Calculated properties

Formula	Symmetry	Case	Theory	Volume [Å³/atom]	observed
TaW4Mo	P-3m1, no. 164	-	PBEsol	15.9	-
BCl3	P63/m, no. 176	under an applied pressure of 2 GPa	r²SCAN+D3(BJ)	21.7	BCl3 (P63/m) at ambient pressure: volume = 26.21 Å³/atom (diffraction)
AgHg2InS4	I-42m, no. 121	+2% axial strain in the [001] direction	PBEsol	24.7	-
Bi2S3	R-3c, no. 167	-	SOGGA	26.9	Bi2S3 (Pnma): volume = 25.11 Å³/atom (diffraction)